First-principles data

- Au4InBi (space group R3, No. 146), uniaxial strain ε = +1.5% along [0001]: LDA (remark: without LO-TO splitting) highest phonon wavenumber at q = 0 (without LO–TO splitting) 215 cm-1
- rutile HfO2: LDA (remark: doubtful; without LO-TO splitting) highest phonon wavenumber at q = 0 (without LO–TO splitting) 818 cm-1; vs expt.: HfO2 (P21/c): highest zone-centre phonon = 773 cm⁻¹ (Raman scattering)
- GaAlAs2 (space group P3m1, No. 156): GFN1-xTB (tight binding) (remark: without LO-TO splitting) highest phonon wavenumber at q = 0 (without LO–TO splitting) 321 cm-1
- hcp Al, +1.5% shear deformation between [1-100] and [11-20]: PET-OMAD-S (machine-learned potential) (remark: without LO-TO splitting) highest phonon wavenumber at q = 0 (without LO–TO splitting) 304 cm-1
- AlSb (space group Pmmn, No. 59), ε_biax = +1.6% in the (100) plane: SevenNet-0 (machine-learned potential) (remark: doubtful; without LO-TO splitting) highest phonon wavenumber at q = 0 (without LO–TO splitting) 132 cm-1; vs expt.: unstrained AlSb (F-43m): highest zone-centre phonon = 319 cm⁻¹ (infrared reststrahlen reflectivity)
- BiRuO3 (space group R3c, No. 161): MACE-MPA-0 (machine-learned potential) (remark: without LO-TO splitting) highest phonon wavenumber at q = 0 (without LO–TO splitting) 466 cm-1
- Sc3InAl2N6 (space group Cm, No. 8), ε_biax = -1.5% in the (001) plane: PBEsol (remark: without LO-TO splitting) highest phonon wavenumber at q = 0 (without LO–TO splitting) 721 cm-1
- Sc2ZnO4 (space group R3m): rigid-ion Morse (force field) (remark: without LO-TO splitting) highest phonon wavenumber at q = 0 (without LO–TO splitting) 882 cm-1
- fluorite-type NiSi2, [001] axis strained by +3.6%, remaining dimensions unchanged: GFN1-xTB (tight binding) (remark: without LO-TO splitting) highest phonon wavenumber at q = 0 (without LO–TO splitting) 168 cm-1
- LiPtCu (space group Imma, No. 74): SevenNet-0 (machine-learned potential) (remark: without LO-TO splitting) highest phonon wavenumber at q = 0 (without LO–TO splitting) 328 cm-1
- Li6ZnO4 (space group P4_2/nmc, No. 137), ε_biax = +0.5% in the (001) plane: PBE (remark: without LO-TO splitting) highest phonon wavenumber at q = 0 (without LO–TO splitting) 665 cm-1
- LiInO2 (space group I4_1/amd, No. 141), +3.6% equibiaxial strain in (001), other strain components zero: PBEsol (remark: without LO-TO splitting) highest phonon wavenumber at q = 0 (without LO–TO splitting) 488 cm-1
- Be3InPBi2 (space group P-6m2, No. 187): MACE-MPA-0 (machine-learned potential) (remark: doubtful: it relaxed to a cell whose proportions differ from the given one's by over 8%; without LO-TO splitting) highest phonon wavenumber at q = 0 (without LO–TO splitting) 493 cm-1
- MgSb2TiS6 (space group R3, No. 146): PET-OMat-S (machine-learned potential) (remark: without LO-TO splitting) highest phonon wavenumber at q = 0 (without LO–TO splitting) 334 cm-1
- ScGa2N3 (space group P3m1, No. 156): PBE (remark: without LO-TO splitting) highest phonon wavenumber at q = 0 (without LO–TO splitting) 667 cm-1
- Mg4AlNbO8 (space group I-4, No. 82): PBE (remark: without LO-TO splitting) highest phonon wavenumber at q = 0 (without LO–TO splitting) 815 cm-1